CoAl2O4 (Fd-3m) by DFT-r2SCAN -> maximum site-projected spin moment 2.431 Bohr magnetons [lab value: ordered moment = 1.9 μB (spinel, for Co, 3 K, neutron powder diffraction)]
VF2 (P42/mnm), (001) surface, 8.2 Å film by PBE+U -> maximum site-projected spin moment 2.670 Bohr magnetons
orthorhombic CsNbWO6 (Imma), neutral O vacancy (V_{O}) (next to 2 Nb), 36-site supercell by DFT-r2SCAN -> maximum site-projected spin moment 0.186 Bohr magnetons
tetragonal BaSrTi2O6 (BST50) (P4mm), O-site N (N_{O}) (site 2 of 4), 1 out of 24 by DFT-PBE (remark: doubtful) -> maximum site-projected spin moment 0.406 Bohr magnetons
orthorhombic Mg3FeSi2O8 (Pmc2_1) by WC -> maximum site-projected spin moment 3.465 Bohr magnetons
wurtzite boron nitride, neutral H interstitial (H_{i}), +2.4% biaxial strain in the (0001) plane, 48-atom supercell by DFT-PBE (remark: doubtful) -> maximum site-projected spin moment 0.354 Bohr magnetons
rhombohedral VCrF6 (R-3) by DFT-HSE06 -> maximum site-projected spin moment 2.903 Bohr magnetons
PbSnTe2 (R-3m), neutral Sn-on-Te antisite, 28-atom cell by DFT-HSE06 -> maximum site-projected spin moment 0.000 Bohr magnetons
rhombohedral Li2CdMn3O8 (R-3m) by PBE+U -> maximum site-projected spin moment 3.151 Bohr magnetons
monoclinic Hf3VO8 (Cm) by WC -> maximum site-projected spin moment 0.964 Bohr magnetons
orthorhombic BaNiF4 (barium nickel fluoride) (Cmc2_1) by TPSS -> maximum site-projected spin moment 1.719 Bohr magnetons [lab value: ordered moment = 1.96 μB (for Ni, 4.2 K, powder neutron diffraction)]
cubic LiSrTiH6 (F-43m) by DFT-PBE -> maximum site-projected spin moment 0.748 Bohr magnetons
NiBr2 (R-3m), sheet, 4 layers by PBE+D3(BJ) -> maximum site-projected spin moment 1.369 Bohr magnetons
NaCrSe2, (11-20)-oriented film, approximately 8 Å thick, indexed in the unit cell of the ordered structure by DFT-PBE -> maximum site-projected spin moment 2.876 Bohr magnetons
rhombohedral CrSiTe3 (chromium silicon telluride) (R-3) by PBE+rVV10L+U -> maximum site-projected spin moment 3.564 Bohr magnetons [lab value: ordered moment = 2.8 μB (rhombohedral van der Waals layered, single crystal, for Cr, 2 K, isothermal magnetization)]
rhombohedral MnSe (manganese(II) selenide) (R-3m) by PBEsol+U -> maximum site-projected spin moment 4.535 Bohr magnetons
O3-type sodium chromium disulfide (R-3m), (11-20) slab, 7.1 Å thick film by HSEsol -> maximum site-projected spin moment 2.913 Bohr magnetons
ilmenite nickel titanium oxide by DFT-PBE (remark: not the ground state) -> maximum site-projected spin moment 1.555 Bohr magnetons [lab value: ordered moment = 2.2 μB (trigonal, for Ni, 4.2 K)]
VSe2, sheet by DFT-PBEsol (remark: doubtful) -> maximum site-projected spin moment 0.460 Bohr magnetons
orthorhombic Cd8Zn8SbSe11Te4 (Fmm2) by PBE+D3(BJ) (remark: doubtful) -> maximum site-projected spin moment 0.003 Bohr magnetons
cadmium chromium selenide spinel by mBJ -> maximum site-projected spin moment 2.860 Bohr magnetons
HfFeGe (P-62m), (10-10) surface, 5.6 Å film by DFT-PBEsol (remark: doubtful) -> maximum site-projected spin moment 2.018 Bohr magnetons
orthorhombic TiSi2O6 (C222), Ti-site Ta (Ta_{Ti}), 1 out of 4 by DFT-PBEsol (remark: doubtful) -> maximum site-projected spin moment 0.237 Bohr magnetons
spinel MgRh2O4, Mg-site Cu (Cu_{Mg}), 1 out of 8 by DFT-PBE -> maximum site-projected spin moment 0.192 Bohr magnetons
rutile-type manganese difluoride, F-site O (O_{F}), 1 out of 16 by DFT-PBEsol -> maximum site-projected spin moment 4.512 Bohr magnetons
monoclinic NiWO4 (nickel(II) tungstate) (P2/c), (001) slab, 7.4 Å thick film by LAK -> maximum site-projected spin moment 1.704 Bohr magnetons
monoclinic Mn3ZnF8 (P2/m) by PBE+U -> maximum site-projected spin moment 4.715 Bohr magnetons
rhombohedral CdMnTe2 (R3m), (11-20) slab, 6.9 Å thick film by vdW-DF2 (remark: not the ground state) -> maximum site-projected spin moment 4.680 Bohr magnetons
Zr3GeO8 (I-42m), V substituting for Zr (8-fold site), 1 in 6 by DFT-PBEsol -> maximum site-projected spin moment 1.021 Bohr magnetons
Sc5GaN6 (P-3m1), neutral Sc vacancy (site 3 of 3), 48-atom cell by DFT-PBEsol -> maximum site-projected spin moment 0.101 Bohr magnetons
defect chalcopyrite HgGa2Se4 (I-4), neutral Se-on-Ga antisite (site 2 of 2), 35-atom cell by DFT-r2SCAN (remark: doubtful: the result may have an error that comes from the set-up or the analysis) -> maximum site-projected spin moment 0.243 Bohr magnetons
CdCl2-type NiI2 (R-3m), sheet, 2 layers by rev-vdW-DF2 (remark: not the ground state) -> maximum site-projected spin moment 1.208 Bohr magnetons